Computed values

1. cubic cobalt silicide (Co11Si5) [Pm-3m, cubic]: MACE-MPA-0 (machine-learned potential) polycrystalline shear modulus in the Voigt-Reuss-Hill approximation 61.15 GPa, Hill Young's modulus E_H 169.4 GPa, elastic tensor component C11 263.8 GPa, elastic tensor component C12 236.8 GPa, elastic tensor component C44 145.4 GPa, VRH Poisson's ratio 0.385
2. K2NaBi [P63/mmc]: PET-MAD-S 1.6 (machine-learned potential) polycrystalline shear modulus in the Voigt-Reuss-Hill approximation 9.92 GPa, Hill Young's modulus E_H 23.51 GPa, elastic tensor component C11 29.47 GPa, elastic tensor component C12 6.64 GPa, elastic tensor component C13 4.65 GPa, elastic tensor component C33 22.41 GPa
3. tetragonal tungsten molybdenum oxide (W3MoO12) [I4mm, tetragonal], +1% equibiaxial strain in (110): evGW0@PBEsol calculated E_g 1.38 eV
4. gamma''-iron mononitride: r²SCAN volume per atom 9.3 Å³/atom; vs expt.: volume = 9.99 Å³/atom (diffraction)
5. tetragonal strontium hafnate, uniaxial [110] strain of -1.5%: r²SCAN0 calculated smallest direct gap 6.829 eV; vs expt.: SrHfO3 (Pnma): band gap = 6.1 eV (film, spectroscopic ellipsometry)
6. orthorhombic magnesium mercury telluride (MgHgTe2) [Pmn2_1, orthorhombic], uniaxial [010] strain of +1.5%: HSE06 volume per atom 34.7 Å³/atom
7. monoclinic ZrMgNa2SeS3 [C2/m, monoclinic], C2/m-type order, 50% pairs of dissimilar atoms: r²SCAN formation enthalpy -1.66 eV/atom
8. orthorhombic lanthanum indate [Pnma, orthorhombic], -1.2% equibiaxial strain in (001): r²SCAN hole conductivity effective mass (directional harmonic mean) 1.012 m0, ΔE vs. the undeformed cell 3.148 meV/atom, mean biaxial stress (tension positive) -2.837 GPa
9. monoclinic cesium yttrium sulfide (CsY5S8) [C2/m, monoclinic], -2.4% equibiaxial strain in (001): PET-OMat-S (machine-learned potential) ΔE vs. the undeformed cell 9.738 meV/atom, mean biaxial stress (tension positive) -2.393 GPa
10. monoclinic AgCNS [C2/c, monoclinic], (100) in-plane biaxial strain of -1.5%, no out-of-plane cell relaxation: LAK calculated smallest direct gap 3.150 eV
11. orthorhombic C4H10N2O4 [P2_12_12_1, orthorhombic], (001) in-plane biaxial strain of -1.5%, no out-of-plane cell relaxation: HSE06+D3 CBM effective mass 2.97 m0
12. L10 iron platinum, at 8 gigapascals: HSE06 calculated E_g 0.00 eV